First-principles data

compound	space group	experiment	functional	theoretical maximum gap around the Fermi energy [eV]	theoretical gap between the highest occupied and lowest unoccupied levels [eV]
YVO4	Cmcm	YVO4 (zircon, I41/amd): band gap = 3.8 eV (single crystal, optical absorption and reflectance)	hybrid DFT (HSE06)	4.988	4.988